{"compound": "LiCl·H2O", "space_group": "Pmma", "method": "r2SCAN+D4", "volume [Å³/atom]": 11.0, "measured": "LiH2ClO (Cmcm): volume 11.26 Å³/atom (173 K, diffraction)"}
{"compound": "cubic Sb", "space_group": "No. 221", "method": "PBE", "formation energy [eV/atom]": 0.05, "measured": "Sb (amorphous, IV, explosive): formation enthalpy 2.54 kcal/mol (298 K, relative to crystalline Sb III)"}
{"compound": "K2BiBr6", "space_group": "P21/c", "method": "HSE06", "calculated band gap [eV]": 0.50}
{"compound": "tetragonal BeScSi2", "space_group": "No. 129", "method": "PBE", "density [g/cm³]": 3.13, "energy above competing phases [meV/atom]": 34, "cohesive energy [eV/atom]": 4.64, "states at Fermi level [per eV per atom]": 0.34}
{"compound": "hexagonal CuSn3Zr5", "space_group": "No. 193", "method": "r2SCAN", "density [g/cm³]": 7.65, "energy above competing phases [meV/atom]": -26, "cohesive energy [eV/atom]": 5.28, "states at Fermi level [per eV per atom]": 0.75}
{"compound": "CaRu2Ga2", "space_group": "I4/mmm", "method": "r2SCAN", "formation energy [eV/atom]": -0.30}
{"compound": "tetragonal Co3FeMn4", "space_group": "No. 129", "method": "r2SCAN", "formation energy [eV/atom]": -0.21}
{"compound": "MgTi(BO3)2", "space_group": "R-3", "method": "PBE", "density [g/cm³]": 3.35, "cohesive energy [eV/atom]": 6.47}